Q: What does GGA-PBEsol give for Cu₂Zr₂GeSiP₂ (P4̄m2)?
A: The average DOS within approximately ±0.4 eV of the Fermi level is 0.168 states/eV per atom.

Task: estimate the HSE result for the (001) surface of LaAgZn2 (Pnma) (15.3 Å film).
Answer: average DOS within approximately ±0.2 eV of the Fermi level 0.641 states/eV per atom

Q: What does HSE give for the (101̄1) facet of Lu₂O₃ (R3̄c) (film 9.2 angstroms in thickness)?
A: The ionization potential (IP) is 5.97 eV.

Q: What does rVV10 give for PtSn₂TiSe₈ (P3m1)?
A: The calculated E_gap (HOMO-LUMO) is 0.000 eV.

Q: What does r²SCAN give for the (100) facet of Al₂GaN₃ (I4̄m2) (film 6.3 angstroms in thickness)?
A: The E_vac − E_CBM is 3.27 eV.

Task: estimate the HSE result for the (110) facet of Ti₅CN₄ (I4/mmm) (film 6.3 angstroms in thickness).
Answer: average DOS within approximately ±0.2 eV of the Fermi level 0.254 states/eV per atom

Task: estimate the SG4 result for TiNa₄O₄ (P1̄).
Answer: calculated largest energy gap near the Fermi level 3.427 eV and calculated E_gap (HOMO-LUMO) 3.427 eV

Q: What does r²SCAN give for Fe₂Pd₅Ni (I4/mmm) (remark: doubtful: it includes the strain energy of another functional's geometry)?
A: The ΔE_mix vs. Pm3̄m Ni₃Fe and Pm3̄m Pd₃Fe is 27.19 meV per atom.

Q: What does r²SCAN give for the (100) facet of AlSc₂Si₂ (P4/mbm) (film 16.4 angstroms in thickness)?
A: The surface energy γ is 1.54 J/m^2.

Q: What does r²SCAN give for a neutral Ta vacancy in TaNi7As2 (I4/mmm) (50-atom cell)?
A: The average DOS within approximately ±0.4 eV of the Fermi level is 0.478 states/eV per atom.

Task: estimate the DFT-LDA result for the (100) facet of Cu₅Ni₂Pt (I4/mmm) (film 9.0 angstroms in thickness) (remark: doubtful: it includes the strain energy of another functional's geometry).
Answer: surface energy γ 2.57 J/m^2

Q: What does GGA-PBEsol give for an arsenic-for-nitrogen substitution (next to 1 Ga, 2 Ge and 1 Zn) in Ga₂Zn₃Ge₃N₈ (P4̄) (sublattice concentration 1/16) (remark: doubtful: the cell isn't fully relaxed)?
A: The substitutional energy is 2.88 eV.

Task: estimate the r²SCAN result for a neutral oxygen vacancy defect (site 2 of 4) in ScNaAs₂O₇ (C2) (33-atom simulation cell).
Answer: calculated largest energy gap near the Fermi level 3.928 eV and calculated E_gap (HOMO-LUMO) 3.928 eV

Q: What does HISS give for VBaAsO₆ (P312)?
A: The calculated minimum direct band gap is 3.649 eV and the mh* (harmonic average over directions) is 2.155 m0.

Q: What does HSE give for Ag3AsO4 (R3c)?
A: The calculated largest energy gap near the Fermi level is 1.419 eV and the calculated E_gap (HOMO-LUMO) is 1.419 eV.
When Ag3AsO4 (P-43n) is measured, the optical gap is 1.55 eV (from a Tauc plot for direct transitions, at an unstated temperature, by diffuse reflectance, on a powder).

Task: estimate the r²SCAN result for the (110) facet of Zn₅AuPd₄ (P4/mmm) (film 8.1 angstroms in thickness).
Answer: work function Φ 4.60 eV

Task: estimate the PBEsol+U result for V₂NiMnO₇ (C2) (remark: not the ground state).
Answer: net spin moment 0.64 μ_B/atom

Task: estimate the r²SCAN result for the (112̄0) facet of La₂UO₆ (P3̄m1) (film 3.9 angstroms in thickness).
Answer: ionization potential (IP) 5.39 eV

Task: estimate the optPBE-vdW result for a nitrogen-for-oxygen substitution (next to 1 Mg and 3 Sn) in SnMgO₂ (Ama2) (sublattice concentration 1/16).
Answer: substitutional energy 4.50 eV

Q: What does GGA-PBEsol give for Fe2Co3PdPt (Cm)?
A: The net spin moment is 1.59 μ_B/atom.

Q: What does HSE give for the (100) facet of IrB (Cmcm) (film 8.1 angstroms in thickness)?
A: The average DOS within approximately ±0.2 eV of the Fermi level is 0.205 states/eV per atom.

Task: estimate the GGA-PBEsol result for the (11-20) surface of Mg4Pt2GaSi (P-6m2) (4.3 Å film) (remark: doubtful).
Answer: average DOS within approximately ±0.2 eV of the Fermi level 0.685 states/eV per atom

Task: estimate the HSE12s result for the (112̄0) facet of Ni₃PtSc₄ (R3̄m) (film 6.7 angstroms in thickness) (remark: doubtful: it includes the strain energy of another functional's geometry).
Answer: surface energy γ 1.38 J/m^2

Task: estimate the PET-OMat-S (machine-learned potential) result for Cd3Hg2STe4 (R3m) (remark: without LO-TO splitting).
Answer: top zone-centre optical mode 227 cm^-1

Q: What does GGA-PBEsol give for Li₃NaH₁₂Si₈O₂₄ (P1) (remark: doubtful: the cell isn't fully relaxed)?
A: The bulk modulus is 38 GPa.

Q: What does r²SCAN give for a neutral sulfur vacancy defect in Cu₂Cs₂SSe (Amm2) (36-atom simulation cell)?
A: The calculated largest energy gap near the Fermi level is 1.601 eV and the calculated E_gap (HOMO-LUMO) is 1.601 eV.

Q: What does r²SCAN give for Bi₂YLa (R3̄m)?
A: The lattice parameter a is 4.595 Å and the c-axis lattice parameter is 22.45 Å.

Q: What does HSE give for the (100) facet of AlIn₄As₂Sb₃ (Imm2) (film 4.4 angstroms in thickness)?
A: The calculated minimum direct band gap is 1.604 eV.

Task: estimate the GGA-PBEsol result for a nickel-for-cobalt substitution in CoB (I4₁/amd) (sublattice concentration 1/16).
Answer: average DOS within approximately ±0.4 eV of the Fermi level 0.666 states/eV per atom

Q: What does GGA-PBEsol give for AlAg₂ (Cm)?
A: The average DOS within approximately ±0.2 eV of the Fermi level is 0.255 states/eV per atom.

Task: estimate the HSE result for a germanium-for-titanium substitution in NiAs-type TiSe (P6₃/mmc) (sublattice concentration 1/18).
Answer: average DOS within approximately ±0.4 eV of the Fermi level 0.485 states/eV per atom

Task: estimate the PET-OMAD-S+D3(BJ) (machine-learned potential) result for AlZnAsS (R3m).
Answer: formation energy from the elements -0.61 eV/atom